Simulation summary

formula	space group	case	method	remark	result	expt.
3R-AlCuO2	-	+1% uniaxial strain along [0001]	DFT (PBEsol)	doubtful: two programs disagree under PBEsol	hole mass (harmonic mean over directions) 1.960 m_e	unstrained AlCuO2 (delafossite 3R, R-3m): hole mass 0.6 m_e (single crystal, in the basal plane, 300 K, ARPES)
CsHBr2	I4/mcm	-	SG4	doubtful	hole mass (harmonic mean over directions) 1.247 m_e	-
tetragonal WO3	P4/ncc	+1.5% uniaxial strain along [001]	DFT-LDA	doubtful	hole mass (harmonic mean over directions) 1.780 m_e	-
HfZr3O8	Pmm2, no. 25	+3% shear strain between [100] and [010]	DFT (PBEsol)	doubtful	hole mass (harmonic mean over directions) 1.120 m_e	-
delafossite CuLaO2	-	-1.6% biaxial strain in the (10-10) plane	DFT (r2SCAN)	doubtful	hole mass (harmonic mean over directions) 1.965 m_e	-
Y2C3N6	C2/m, no. 12	+2% uniaxial strain along [010]	DFT (r2SCAN)	doubtful	hole mass (harmonic mean over directions) 1.605 m_e	-
YHCl2	P6_3/mmc, no. 194	+0.5% uniaxial strain along [1-100]	DFT-LDA	-	hole mass (harmonic mean over directions) 1.644 m_e	-
Al3N2As	Cmc2_1, no. 36	+2.25% biaxial strain in the (001) plane, other dimensions held	TM	-	hole mass (harmonic mean over directions) 1.001 m_e; energy relative to the unstrained cell 14.51 meV/atom; mean in-plane stress, positive in tension 7.503 GPa	-
Si2H7NS	Cc, no. 9	+1.5% biaxial strain in the (001) plane	hybrid DFT (HSE06)	doubtful	hole mass (harmonic mean over directions) 1.796 m_e	-
Tl3RbI4	Cmmm, no. 65	-	DFT (r2SCAN)	doubtful	hole mass (harmonic mean over directions) 0.440 m_e	-
C2H7NS	Cc, no. 9	-	r2SCAN+D3(BJ)	-	hole mass (harmonic mean over directions) 1.325 m_e	-
C6H5ClN2	P-1, no. 2	-	rVV10	doubtful	hole mass (harmonic mean over directions) 3.753 m_e	-
C4H16B5NO11	P1	-1.5% biaxial strain in the (001) plane	r2SCAN+rVV10	doubtful	hole mass (harmonic mean over directions) 7.114 m_e	-
Zn2Cd2Se3Te	C2, no. 5	+1% biaxial strain in the (001) plane	mBEEF	-	hole mass (harmonic mean over directions) 0.267 m_e	-
CsSe3	P-1, no. 2	+1.6% uniaxial strain along [001]	DFT-LDA	-	hole mass (harmonic mean over directions) 2.341 m_e	-
LaSr2O3F	P4/nmm, no. 129	-	DFT (r2SCAN)	doubtful	hole mass (harmonic mean over directions) 1.422 m_e	-
Al4CdP4Se	R3m, no. 160	-	DFT (r2SCAN)	-	hole mass (harmonic mean over directions) 0.483 m_e	-
SrBa2O3	C2/m, no. 12	C2 order	AK13	doubtful	hole mass (harmonic mean over directions) 1.210 m_e	-
In2MgSe4	P-42m, no. 111	-	DFT-LDA	-	hole mass (harmonic mean over directions) 0.330 m_e	-
SnIn2NiO6	R3, no. 146	-	HSE12	-	hole mass (harmonic mean over directions) 2.128 m_e; largest spin moment on one atom 1.783 μB	-
Zn2Al2SiGeO8F2	C2	-	DFT (PBEsol)	-	hole mass (harmonic mean over directions) 3.028 m_e	-
CaCO3	Pmmn, no. 59	on the lattice of SrCO3	DFT (PBEsol)	doubtful	hole mass (harmonic mean over directions) 1.807 m_e	-
C10H22Cl4Se2Sn	C2/c, no. 15	-	r2SCAN+D3(BJ)	doubtful	hole mass (harmonic mean over directions) 8.685 m_e	-
GeSi13	Cm, no. 8	at 0.5 GPa	DFT (PBEsol)	-	hole mass (harmonic mean over directions) 0.211 m_e	-